Simulation summary

According to PBEsol, antifluorite sodium telluride has a volume of 31.7 Å³/atom. In the lab, Na2Te (Fm-3m) shows a volume of 32.60 Å³/atom (diffraction).
At the PBE level, Mg2Ni3N in No. 166 shows a formation energy of 0.13 eV/atom.
At the PET-OMat-S (machine-learned potential) level, TaNbN2 in Pmm2 shows a shear modulus (Hill average) of 219.9 GPa, a Young's modulus (Hill average) of 540.2 GPa, a Poisson's ratio (Hill average) of 0.228, a longitudinal speed of sound in a polycrystal of 7.415 km/s, a transverse speed of sound in a polycrystal of 4.400 km/s and an elastic Debye temperature of 651.7 K.
According to WC, VAl3 in I4/mmm (on the lattice of NbAl3) has a density of states within about 0.2 eV of the Fermi level of 0.235 states/eV per atom and a mean Fermi velocity of 2.064 10⁵ m/s.
At the PBEsol level, NbAgCuAl in P4mm shows a density of states within about 0.2 eV of the Fermi level of 0.300 states/eV per atom, a mean Fermi velocity of 6.443 10⁵ m/s, a shear modulus (Hill average) of 66.15 GPa, a Young's modulus (Hill average) of 173.1 GPa, an elastic constant C11 of 242.3 GPa and an elastic constant C12 of 96.39 GPa.
According to PET-OMat-S (machine-learned potential), Mo2RhCu in No. 99 has a volume of 14.5 Å³/atom.
At the PBE level, 3C-silicon carbide in No. 216 ((001) in-plane biaxial strain of +0.5%) shows a hole mass (harmonic mean over directions) of 0.490 m_e, an energy relative to the unstrained cell of 0.630 meV/atom and a mean in-plane stress, positive in tension of 2.096 GPa. Experiment gives unstrained SiC (3C, F-43m) a hole mass of 0.45 m_e.
At the r2SCAN level, ZrTaCu2 in No. 187 shows a density of 10.26 g/cm³, a mean distance to the nearest neighbour of 2.780 Å, a lattice constant a of 2.824 Å, a lattice constant c of 9.359 Å and a mean distance from the Zr site to its 12 nearest neighbours of 2.882 Å.
At the PBEsol level, MgPbSe2 in No. 123 shows a volume of 25.0 Å³/atom.
At the PBE level, CdHgS2 in No. 8 (remark: doubtful: it includes the strain energy of another functional's geometry) shows a formation energy of -0.39 eV/atom.
At the PBEsol on HSE06 bands + spin-orbit coupling level, Zn2SSe in No. 156 shows a hole mobility at 300 K (in the basal plane) of 101.7 cm²/(V s), a hole mobility at 300 K (along c) of 27.59 cm²/(V s), a hole mobility at 300 K (in the strained plane, on average) of 101.7 cm²/(V s) and a hole mobility at 300 K (normal to the strained plane) of 27.59 cm²/(V s).
According to PBE, SrSi2 in P-3m1 (remark: without LO-TO splitting) has a highest zone-center phonon of 402 cm-1.
According to WC, NaLi2Bi in No. 225 has an electron effective mass of 0.26 m_e.
At the PBEsol level, pyrite iron(II) disulfide (remark: doubtful: the gap is so narrow that the bands may be inverted) shows an electron effective mass of 0.34 m_e.
At the PET-MAD-S 1.6 (machine-learned potential) level, Ti2HfC3 in No. 139 shows an elastic constant C44 of 158.9 GPa, a Poisson's ratio (Hill average) of 0.192, a longitudinal speed of sound in a polycrystal of 7.653 km/s, a transverse speed of sound in a polycrystal of 4.724 km/s and an elastic Debye temperature of 696.7 K.
According to PBEsol, TiSi3C4 in No. 115 has a calculated smallest direct gap of 1.272 eV.